{"compound": "Sr2CrO4Cl", "space_group": "Pbcm", "system": "point defect Br_Cl, 1 in 4", "method": "PBEsol", "unit cell dimension a [Å]": 6.459, "cell parameter along the b axis [Å]": 7.440, "lattice parameter c [Å]": 11.35, "mean dopant–neighbour distance over the 18 closest atoms [Å]": 3.471, "relative change in mean atomic volume [%]": 0.048}
{"compound": "LaPd2Sb2", "space_group": "P4/nmm", "system": "(100) surface, 9.4 Å film", "method": "PBE", "vacuum work function [eV]": 4.10}
{"compound": "Co3NiSi8", "space_group": "Pm-3m", "system": "point defect Si_Co⁰, 24-atom cell", "method": "PBEsol", "density of electronic states g(E) within roughly 0.4 eV on either side of the Fermi level [states/eV per atom]": 0.249}
{"compound": "Th4AsP3Te4", "space_group": "I-42m", "method": "r2SCAN", "average volume per atom [Å³/atom]": 26.9}
{"compound": "H4MgMnO4", "system": "free-standing 2D crystal", "method": "LDA+U", "remark": "not the ground state", "maximum site-projected spin moment [Bohr magnetons]": 4.493}
{"compound": "MgGeN2", "space_group": "P3m1", "system": "(11-20) surface, 6.4 Å film", "method": "PBEsol", "mean nearest-neighbour distance [Å]": 1.859, "slab thickness between the outermost nuclei [Å]": 5.261, "closest atom–atom distance [Å]": 1.748}
{"compound": "PtNi6", "space_group": "C2/m", "method": "PET-OMat-S (machine-learned potential)", "remark": "without LO-TO splitting", "highest phonon wavenumber at q = 0 (without LO–TO splitting) [1/cm]": 271}
{"compound": "Sc3In", "system": "(111) surface slab, about 8 Å thick, with Mg for the outermost In", "method": "PBEsol", "mean nearest-neighbour distance [Å]": 3.128, "thickness between the outermost atoms [Å]": 5.202, "minimum distance d_min from a substitution site to any atom in the rest of the slab [Å]": 3.150}
{"compound": "CdZnTe2", "space_group": "P-4m2", "system": "point defect Sb_Cd, 1 in 8", "method": "HSE06", "total spin magnetic moment of the cell [Bohr magnetons]": 0.999, "maximum site-projected spin moment [Bohr magnetons]": 0.027}
{"compound": "(10-10) hexagonal InGaO3 surface", "system": "11.4 Å film", "method": "PBE", "E_vac − E_VBM [eV]": 5.89}
{"compound": "Zn2Al3", "space_group": "P-1", "method": "PBEsol", "density of electronic states g(E) within roughly 0.4 eV on either side of the Fermi level [states/eV per atom]": 0.348}
{"compound": "CsRbCl2", "space_group": "P4/mmm", "system": "point defect I_Cl (next to 4 Cs and 2 Rb), 1 in 16", "method": "HSE06", "calculated largest energy gap near the Fermi level [eV]": 5.359, "calculated energy gap between occupied and unoccupied states [eV]": 5.359}
{"compound": "TiMoS3Se", "space_group": "P3m1", "system": "point defect H_i⁰, 24-atom cell", "method": "r2SCAN+D3(BJ)", "remark": "doubtful: the average over energy may be far from the value at the Fermi level itself, and can even change the other way", "density of electronic states g(E) within roughly 0.4 eV on either side of the Fermi level [states/eV per atom]": 0.182}
{"compound": "layered perovskite Cs3Sb2Br9", "method": "r2SCAN+D3(BJ)-ATM", "E_f [eV/atom]": -1.53}
{"compound": "NaTh3", "space_group": "Pm-3m", "system": "point defect K_Na, 1 in 8", "method": "r2SCAN+SOC", "density of electronic states g(E) within roughly 0.4 eV on either side of the Fermi level [states/eV per atom]": 1.311}
{"compound": "RuCo", "space_group": "P-3m1", "method": "SevenNet-l3i5 (machine-learned potential)", "average volume per atom [Å³/atom]": 12.8}
{"compound": "MnP-type NiSi", "experimental value": "volume = 12.15 Å³/atom (diffraction)", "method": "SevenNet-l3i5 (machine-learned potential)", "average volume per atom [Å³/atom]": 12.2}
{"compound": "TiWCN", "space_group": "P3m1", "system": "point defect Zr_Ti, 11.1% Zr", "method": "PBE", "density of electronic states g(E) within roughly 0.4 eV on either side of the Fermi level [states/eV per atom]": 0.322, "spin polarisation in the vicinity of the Fermi level [%]": -6.81, "total spin magnetic moment of the cell [Bohr magnetons]": 7.279, "maximum site-projected spin moment [Bohr magnetons]": 0.583}
{"compound": "CdPb2Br6", "system": "free-standing 2D crystal", "method": "r2SCAN", "remark": "doubtful: the cell and its end members may not have kept one structure", "enthalpy of mixing from the two-dimensional end members PbBr2 and CdBr2 of the same structure type [meV atom⁻¹]": 6.336}
{"compound": "K2NiF6", "space_group": "Fm-3m", "method": "MS2", "calculated electronic band gap [eV]": 2.86}
{"compound": "Hf2V2GeSi", "space_group": "P4mm", "system": "point defect Ge_Si⁰, 24-atom cell, from the pure elements", "method": "LDA", "remark": "doubtful: it includes the strain energy of another functional's geometry", "formation energy [eV]": 0.29}
{"compound": "Nb2O5", "space_group": "Cm", "experimental value": "Nb2O5 (phase not stated): formation enthalpy = -463.2 kcal/mol (298 K)", "method": "r2SCAN", "E_f [eV/atom]": -2.89}
{"compound": "Sn2GeSi", "system": "(010) surface slab, about 8 Å thick (on the ordered crystal's own axes), with As for the outermost Ge", "method": "r2SCAN", "remark": "doubtful", "density of electronic states g(E) within roughly 0.2 eV on either side of the Fermi level [states/eV per atom]": 0.460}
{"compound": "CaMgC2N4", "space_group": "C2/m", "system": "point defect Sr_Ca, 1 in 4", "method": "PBEsol", "unit cell dimension a [Å]": 9.854, "cell parameter along the b axis [Å]": 3.480, "lattice parameter c [Å]": 6.097, "mean dopant–neighbour distance over the 6 closest atoms [Å]": 2.513, "relative change in mean atomic volume [%]": 2.413}
{"compound": "Sr3Ca", "space_group": "P6_3/mmc", "method": "PBEsol", "enthalpy of mixing ΔH_mix with respect to pure P63/mmc strontium and P63/mmc calcium [meV atom⁻¹]": 7.816}
{"compound": "(001) PdNiGeSi surface", "space_group": "P2_1/m", "system": "18.0 Å film", "method": "PET-OMat-S (machine-learned potential)", "E_surf [J/m²]": 1.07}
{"compound": "TaNbCN", "space_group": "R3m", "system": "point defect Ta_Nb⁰, 28-atom cell", "method": "TPSS", "density of electronic states g(E) within roughly 0.4 eV on either side of the Fermi level [states/eV per atom]": 0.296}
{"compound": "(101) θ-Al2Cu surface", "system": "9.4 Å film", "method": "PBEsol", "density of electronic states g(E) within roughly 0.2 eV on either side of the Fermi level [states/eV per atom]": 0.385}
{"compound": "Mg3Zn2O5", "space_group": "I4/mmm", "system": "neutral Zn vacancy, 50-atom cell", "method": "r2SCAN", "remark": "doubtful: the moment doesn't fit the electron count, so bands are partly filled on this k-mesh", "total spin magnetic moment of the cell [Bohr magnetons]": 0.667, "maximum site-projected spin moment [Bohr magnetons]": 0.109}
{"compound": "HfSn3Se3S5", "system": "free-standing 2D crystal", "method": "PBE", "remark": "doubtful: it includes the strain energy of another functional's geometry", "enthalpy of mixing from the two-dimensional end members HfSn3Se8 and HfSn3S8 of the same structure type [meV atom⁻¹]": 8.010}
{"compound": "Li2Ga", "space_group": "Cmcm", "system": "(010) surface, 4.7 Å film", "method": "PBEsol", "vacuum work function [eV]": 3.29}
{"compound": "CuPt-type InGaAs2", "method": "PBE+D3", "calculated energy gap between occupied and unoccupied states [eV]": 0.000}